Computed values

tetragonal InBP2 (No. 115) | GGA-PBEsol | elastic constant C33 201.2 GPa | elastic constant C44 69.95 GPa | Poisson's ratio (Hill average) 0.267 | Vickers hardness (empirical estimate) 8.412 GPa | longitudinal speed of sound in a polycrystal 6.275 km/s | transverse speed of sound in a polycrystal 3.541 km/s
double perovskite Ba2ZnMoO6, under 8 GPa | GGA-PBEsol | static dielectric constant 28.7
tetragonal MnFe2Ni9 (No. 123), (001) plane strained biaxially by +1%, remaining dimensions unchanged | GGA-PBEsol | calculated band gap 0.00 eV
rock-salt SnSb (No. 225), +2.4% equibiaxial strain in (001) | GGA-PBEsol | calculated band gap 0.00 eV; vs experiment: unstrained SnSb (phase not stated): band gap 0 eV (a metal, no gap)
orthorhombic Ag2Cu2OS (No. 35), -3% uniaxial deformation along [100] | GGA-PBE | lattice constant a 6.111 Å | lattice constant b 7.745 Å | lattice constant c 4.824 Å | density 5.686 g/cm³ | mean distance to the nearest neighbour 1.991 Å | shortest distance from S to its first shell of neighbours 2.118 Å
SnSSe (P63mc), +0.8% biaxial strain in the (0001) plane | PET-OMat-S+D3(BJ) (machine-learned potential) | volume 24.4 Å³ per atom
LaRh3Si2 (P6/mmm) | r²SCAN | volume 16.6 Å³ per atom
trigonal Se (No. 154), +1.6% equibiaxial strain in (10-10) | PBE+D3(BJ) (remark: doubtful: the result may have an error that comes from the set-up or the analysis) | mean distance to the nearest neighbour 2.447 Å
orthorhombic InAl2As2Sb (No. 44) | r²SCAN | lattice constant a 4.211 Å | lattice constant b 4.240 Å | lattice constant c 17.92 Å | density 4.571 g/cm³ | mean distance to the nearest neighbour 2.544 Å | shortest distance from In to its first shell of neighbours 2.638 Å
ZrN (P63/mmc), +1.5% uniaxial strain along [11-20], other dimensions held | AM05 (remark: doubtful) | mean Fermi velocity 4.732 10⁵ m/s
orthorhombic HfVO4 (No. 59), under 8 GPa | BLYP | magnetic moment 0.17 μB per atom
rhombohedral BaPbH6 (No. 166), under 16 GPa | GGA-PBE | volume 10.5 Å³ per atom
hexagonal Ru5Pt3 (No. 187), (0001) plane strained biaxially by +2%, remaining dimensions unchanged | GGA-PBEsol | calculated band gap 0.00 eV
WC-type NbN (P-6m2), +2.25% biaxial strain in the (0001) plane, other dimensions held | LDA | lowest optical phonon at the zone centre (negative if imaginary) 506.0 cm⁻¹
B1 RbI | GW (G₀W₀@PBE) | calculated band gap 5.99 eV; vs experiment: band gap 5.8 eV
monoclinic ordered Ga0.5Al1.5S3 (No. 8) | SevenNet-0 (machine-learned potential) | shear modulus (Hill average) 32.93 GPa | Young's modulus (Hill average) 85.91 GPa | Poisson's ratio (Hill average) 0.305 | longitudinal speed of sound in a polycrystal 6.286 km/s | transverse speed of sound in a polycrystal 3.332 km/s | elastic Debye temperature 414.0 K
LaTaO4 (P-4m2) | LDA | calculated smallest direct gap 2.329 eV
413 MAX phase Ti4AlN3, -3% uniaxial deformation along [0001] | GGA-PBEsol | lattice constant a 2.984 Å | lattice constant c 22.57 Å | density 4.970 g/cm³ | mean distance to the nearest neighbour 2.152 Å | shortest distance from Al to its first shell of neighbours 2.751 Å | longest distance from Al to its first shell of neighbours 2.984 Å; vs experiment: unstrained Ti4AlN3 (413 MAX phase, P63/mmc): density 4.7 g/cm³; unstrained Ti4AlN3 (P63/mmc): a = 2.99, c = 23.37 Å
ScAl3O6 (R3), -1.5% biaxial strain in the (0001) plane | LDA | electron effective mass 2.41 electron masses
monoclinic ordered GeS0.25Se0.75 (No. 6), -3% equibiaxial strain in (001) | rev-vdW-DF2 | energy relative to the unstrained cell 14.45 meV/atom | mean in-plane stress, positive in tension -3.545 GPa
cubic W3GaC (No. 221) | SevenNet-l3i5 (machine-learned potential) | bulk modulus 232 GPa
rock-salt TiC (Fm-3m) | GGA-PBE | density of states within about 0.2 eV of the Fermi level 0.150 states/eV per atom | mean Fermi velocity 5.707 10⁵ m/s | shear modulus (Hill average) 181.1 GPa | Young's modulus (Hill average) 439.1 GPa | elastic constant C11 519.9 GPa | elastic constant C12 121.2 GPa; vs experiment: shear modulus 182 GPa (isotropic average of measured elastic constants), Young's modulus 450 GPa (fcc), C11 500 GPa, C12 113 GPa (NaCl structure)
X1-Lu2SiO5 | GGA-PBE | volume 12.4 Å³ per atom; vs experiment: volume 12.04 Å³/atom (diffraction)
rutile VO2 (No. 136) | GGA-PBEsol | magnetic moment 0.33 μB per atom
Pb2SnZrO6 (Fm-3m) | MACE-MPA-0 (machine-learned potential) | volume 14.4 Å³ per atom
Pb2HfSnO6 (P4/mmm) | GGA-PBEsol | lattice constant a 4.103 Å | lattice constant c 8.133 Å | density 9.793 g/cm³ | mean distance to the nearest neighbour 2.207 Å
hexagonal ordered WS1.5Se0.5 (No. 187), P-6m2 chemical order, 20% hetero-pairs | HSE | calculated band gap 1.07 eV
tetragonal PbS2 (No. 137) | PBE+D3(BJ) (remark: without LO-TO splitting) | highest zone-center phonon 298 cm⁻¹
monoclinic PbSi11 (No. 8) | GFN1-xTB (tight binding) | bulk modulus 72 GPa
hexagonal ordered W0.75Mo0.25Se2 (No. 187), (0001) plane strained biaxially by +1%, remaining dimensions unchanged | GFN1-xTB (tight binding) | electron effective mass 1.01 electron masses
NbS2, atomically thin sheet | GGA-PBE (remark: doubtful: it includes the strain energy of another functional's geometry) | formation energy -1.06 eV per atom
orthorhombic HfPtSi2 (No. 26), -3.6% equibiaxial strain in (010) | r²SCAN | density of states within about 0.2 eV of the Fermi level 0.429 states/eV per atom | energy relative to the unstrained cell 22.64 meV/atom | mean in-plane stress, positive in tension -6.391 GPa